Computed values

| Crystal | Symmetry | Case | Functional | Remark | Result | expt. |
|---|---|---|---|---|---|---|
| perovskite EuMnO3 | - | - | HSEsol | - | calculated smallest direct gap 2.05 eV | - |
| ZnCo2O4 | Fd-3m, no. 227 | - | vdW-DF2 | without LO-TO splitting | maximum zone-center phonon frequency (no LO-TO splitting) 642 1/cm | ZnCo2O4 (spinel, Fd-3m): highest zone-centre phonon 686.31 cm⁻¹ (A1g, Raman-active modes only, cation-disordered electrodeposited film) |
| BaTiSi3O9 | P-6c2, no. 188 | - | r2SCAN0 | - | elastic modulus C33 239 GPa; elastic modulus C44 63.2 GPa; elastic modulus C66 68.0 GPa | - |
| PbO-type FeSe | - | - | r2SCAN+D3 | in its own antiferromagnetic order | total magnetic moment per atom 0.00 μB/atom | - |
| Cd4As2I3 | Pa-3, no. 205 | using the r2SCAN-rVV10 relaxed structure | HSE06 | - | calculated electronic band gap 2.21 eV | - |
| C15 GdPt2 | - | - | r2SCAN+rVV10 | - | ΔEf -1.14 eV/atom | formation enthalpy -299.9 kJ/mol, or -1.036 eV/atom (powder, direct synthesis calorimetry) |
| scheelite-type PbWO4 | I4_1/a, no. 88 | - | vdW-DF3-opt2 | - | elastic modulus C33 94.7 GPa; elastic modulus C44 25.6 GPa; elastic modulus C66 41.7 GPa | - |
| Er2CdS4 spinel | - | - | revPBE+D3 | - | ΔEf -1.74 eV/atom | - |
| Cs2W3O9(TeO3) | P6_3, no. 173 | - | revTPSS | - | ΔEf -1.98 eV/atom | - |
| rock-salt RbI | Fm-3m, no. 225 | - | r2SCAN+D3 | - | ΔEf -1.74 eV/atom | formation enthalpy -328.4 kJ/mol (298 K) |
| Mo | - | - | RPBE | - | cell parameter a 3.175 Å | a = 3.15 Å |
| RbCaF3 | Pm-3m, no. 221 | - | B3LYP | - | elastic modulus C33 105 GPa; elastic modulus C44 20.6 GPa; elastic modulus C66 20.6 GPa | - |